Computed values

BP in P6<sub>3</sub>mc, hexagonal was studied in DFT (r2SCAN), where its r2SCAN electronic dielectric constant equals 8.82. In experiments on BP (F-43m), the electronic permittivity is 7.8 (300 K).
Pb7Mn2Si6O21 in P-1 was studied in DFT (r2SCAN), where its cell volume per atom equals 14.7 Å^3/atom.
TiV4Al2C3 in R-3m was studied in DFT (r2SCAN), where its phonon-limited electrical resistivity at room temperature in the lowest-resistivity direction equals 13.94 μΩ cm, its resistivity anisotropy ρ<sub>max</sub>/ρ<sub>min</sub> equals 5.99, its phonon contribution to the resistivity at 77 K (Ziman formula, r2SCAN meta-GGA) equals 1.06 μΩ cm, its r2SCAN relative temperature coefficient of the electron-phonon resistivity, d(ln ρ)/dT, at room temperature equals 0.481 % per K, its electron transport lifetime τ<sub>tr</sub> at room temperature (Drude model, r2SCAN) equals 19.6 fs and its intraband plasma energy at the r2SCAN level equals 3.59 eV.
Within an independent-particle absorption spectrum (r2SCAN, shifted to HSE06's gap), ordered Cd<sub>0.5</sub>Zn<sub>0.5</sub>As<sub>2</sub> in F222, orthorhombic is found to have a theoretical absorption onset relative to the band gap of 0.55 eV, a birefringence at a wavelength of 589 nm of 0.068 and an index of refraction at 589 nm of 4.57.
Within r2SCAN+U, NiMgO<sub>2</sub> in P4/nmm, tetragonal is found to have a formation enthalpy of -2.15 eV atom⁻¹.
Within DFT (r2SCAN), Al<sub>2</sub>ZnSiN<sub>4</sub> in I-42m, tetragonal is found to have a theoretical band gap of 3.83 eV.
Within r2SCANh, IrInNa<sub>2</sub>S<sub>4</sub> in R-3m, rhombohedral is found to have a formation enthalpy of -1.01 eV atom⁻¹.
SmOs4B4 in P42/n was studied in DFT (r2SCAN), where its r2SCAN electron-phonon resistivity at room temperature in the lowest-resistivity direction equals 219.55 μΩ cm.
VKCl<sub>6</sub> in C2/c, monoclinic was studied in DFT (r2SCAN), where its density equals 2.49 g/cm^3, its energy relative to competing phases equals 18 meV atom⁻¹ and its cohesive energy equals 3.14 eV atom⁻¹.
InN in Pbca was studied in DFT (r2SCAN), where its formation enthalpy equals -0.05 eV atom⁻¹. Experiment gives InN (P63mc) a formation enthalpy of -17 kJ/mol (298 K, Barin thermochemical tables).
wurtzite AlAs in P6<sub>3</sub>mc, hexagonal was studied in r2SCANh, where its theoretical band gap equals 2.59 eV. When AlAs (zinc blende, F-43m) is measured, the band gap is 2.15 eV (300 K, indirect).
Within r2SCAN+rVV10, α-SeO<sub>2</sub> is found to have a highest Γ-point phonon frequency without LO–TO splitting of 937 1/cm, a position of the strongest Raman peak between 700 and 1400 cm⁻¹ of 874 1/cm, a Raman scattering efficiency of the strongest peak in the 700–1400 cm⁻¹ range of 885.9 10⁻⁹ per cm and steradian, an area of the most intense Raman band in the 700–1400 cm⁻¹ range as a percentage of the full-spectrum area of 28 % and a Raman efficiency summed over all non-longitudinal modes between 700 and 1400 cm⁻¹ of 998.0 10⁻⁹ per cm and steradian.